Calculated properties

Within DFT-LDA, GeTe (space group Pnma) is found to have a volume of 25 Å3/atom. In experiments on GeTe (Fm-3m), the volume is 26.81 Å³/atom (diffraction).
CuNaF6 (space group R-3m) (P = 1.5 GPa) was studied in DFT (PBEsol) (remark: without LO-TO splitting), where its highest Γ-point phonon frequency equals 633 1/cm.
GaAl3N4 (space group C2/m) (-1% biaxial strain in the (001) plane) was studied in r2SCAN meta-GGA, where its volume equals 8 Å3/atom.
Ag2CdI4 (space group P-42m) was studied in optB88-vdW (remark: without LO-TO splitting), where its highest Γ-point phonon frequency equals 137 1/cm.
NbLaBa2O6 (space group C2/m) (ε_[100] = -2%, uniaxial) was studied in HSE06 hybrid DFT, where its lowest zone-centre optic mode frequency (negative when imaginary) equals 65.68 1/cm.
GaCdSbS (space group R3m) (ε_biax = -1.6% in the (11-20) plane) was studied in r2SCAN meta-GGA, where its computed bandgap equals 0.5 eV.
Within HISS, B5N2As2Sb (space group R3m) is found to have a volume of 11 Å3/atom.
Within DFT (PBEsol), AgRb3I4 (space group Cmmm) (constrained to the Rb3InI4 lattice) is found to have a computed Eg (direct) of 2.614 eV.